DFT results

DFT (r2SCAN) predicts that Al<sub>2</sub>O<sub>3</sub> (space group R3m) (-1.2% biaxial strain parallel to (10-10)) has a volume of 8.9 Å³/atom. In experiments on unstrained Al2O3 (R-3c), the volume is 8.47 Å³/atom (diffraction).
DFT (PBEsol) gives Hf<sub>2</sub>LiN<sub>3</sub> (space group P-3m1) an elastic constant C13 of 40.43 GPa, an elastic constant C33 of 199.2 GPa, an elastic constant C44 of 50.53 GPa, a Poisson's ratio (Hill average) of 0.242, a longitudinal speed of sound in a polycrystal of 5.226 km/s and a transverse speed of sound in a polycrystal of 3.049 km/s.
rSCAN predicts that cubic antiperovskite Ca<sub>3</sub>OSn (+0.75% biaxial strain parallel to (111)) (remark: doubtful: the gap is so narrow that the bands may be crossed or inverted) has a calculated band gap of 0.09 eV.
B3LYP gives B5PAsSb3 (space group R3m) (+1.5% biaxial strain in the (10-10) plane) a calculated band gap of 1.63 eV.
B1WC predicts that Rb2TiBr6 (space group I4/m) (on the lattice of Rb2ZrBr6) has a calculated band gap of 2.64 eV.
DFT (LDA) gives LaRu2SiAs (space group I4mm) a volume of 17.4 Å³/atom.
DFT (r2SCAN) gives Sr2CuZn (space group R3m) a density of states within about 0.2 eV of the Fermi level of 0.662 states/eV per atom and a mean Fermi velocity of 5.231 10⁵ m/s.
hybrid DFT (HSE06) predicts that 2H-CSi (space group P6<sub>3</sub>mc) has a lattice constant a of 3.071 Å, a lattice constant c of 5.036 Å, a density of 3.237 g/cm³, a mean distance to the nearest neighbour of 1.880 Å and a mean distance from C to its 4 nearest neighbours of 1.883 Å. As measured, it has a = 3.087, c = 5.039 Å (2H) and a density of 3.18 g/cm³ (α (2H), single crystal, whiskers).